Computed values

crystal	space group	system	theory	remark	result	measured
(211)-oriented MgCo₂O₄ surface	Fd-3m	no spin	r2SCAN	may be polar	surface energy 2.39 J/m²	-
BaFe(PO4)F2	P21/c	-	r2SCAN+U	-	formation energy -2.92 eV per atom	-
B20 NiSi	P2₁3	-	isotropic Eliashberg theory in r2SCAN	-	superconducting temperature by isotropic Eliashberg theory 0.0 K	-
RbInTe2	I4/mcm	-	r2SCAN	-	density 5.05 g/cm³; energy above competing phases -65 meV/atom; cohesive energy 2.82 eV/atom	-
Zn₂SnSe₄	I-42m	-	r2SCAN+rVV10	-	density 5.32 g/cm³; energy above competing phases 25 meV/atom; cohesive energy 3.16 eV/atom	-
IrTe₂	P-3m1	-	rev-vdW-DF2	-	formation energy -0.23 eV per atom	-
CuBe₂GaS₄	I-42m	-	r2SCAN	-	shear modulus 52 GPa; Young's modulus 131 GPa	-
Al2CS	I-42d	-	r2SCAN+rVV10	-	volume 15.2 Å³ per atom	-
Ca₂YSe₃	P-3m1	-	PBEsol	-	magnetic moment 0.00 μB per atom	-
Cd₄Al₆O₁₃	I-43m	-	r2SCAN+rVV10	-	shear modulus 35 GPa; Young's modulus 95 GPa	-
skutterudite LaPt₄Ge₁₂	-	-	r2SCAN	-	ratio of the second-greatest to the greatest of the three principal plasma energies 1; share of sunlight that a flat surface absorbs 40 %; transmittance of daylight through a film 10 nm thick 24 %; plasmonic quality −ε1/ε2 at 633 nm 0.00; reflectance at 633 nm 45 %; contrast of the reflectance between polarisations at 633 nm 0 points	-
LiCd₂InTe₄	I-42m	-	derived from AMSET without the carriers' screening of phonons (r2SCAN's bands fitted to HSE06's, with spin-orbit coupling), and from the phonons' Boltzmann equation (r2SCAN+rVV10)	-	peak figure of merit with holes at 600 K for the lattice scaled from 300 K 0.344	-
Sb4Te3Se3	R3m	-	r2SCAN+D4	-	formation energy -0.21 eV per atom	-
Rh5Pt4	I4/mmm	-	r2SCAN	-	bulk modulus 279 GPa	-
Sr₃Sc(BO₃)₃	R-3	-	r2SCAN	-	lattice thermal conductivity in its best direction at 300 K by the Boltzmann equation in r2SCAN 2.33 W/(m K)	-
Ti₄WC₅	C2/m	-	r2SCAN	-	theoretical band gap 0.00 eV	-
MgGa₂SnN₄	Pmn2₁	-	rev-vdW-DF2	-	magnetic moment 0.00 μB per atom	-
Ti4VN4	I4/m	(310) surface	r2SCAN	-	surface energy 1.74 J/m²	-
Sc₄P₃S	Cmmm	-	r2SCAN	-	volume 18.5 Å³ per atom	-
beta-MnS	F-43m	-	r2SCAN+rVV10	-	volume 21.0 Å³ per atom	volume 21.95 Å³/atom (diffraction)
La2Ir3Ge5	Ibam	-	r2SCAN, harmonic	-	top of the phonon spectrum by r2SCAN 266 cm⁻¹; lowest phonon among the waves that double the cell (negative if imaginary) by r2SCAN 47 cm⁻¹; ratio of the lowest phonon gap's upper edge to its lower (1 if there is no gap) by r2SCAN 1; root-mean-square displacement of Ge along one axis at 0 K by r2SCAN 0.0393 Å; mean frequency of Ge's vibrations by r2SCAN 176 cm⁻¹; mean force constant of Ge by r2SCAN 146 N/m	-
CsNO₃	Pmmn	-	strained cells' levels (r2SCAN, without spin-orbit coupling)	-	holes' deformation potential 0.9 eV	-
TlCuHfS3	Cmcm	-	r2SCAN	-	formation energy -1.17 eV per atom	-
LaZn2PN4	I-42m	(102) surface	r2SCAN+rVV10	-	surface energy 1.79 J/m²	-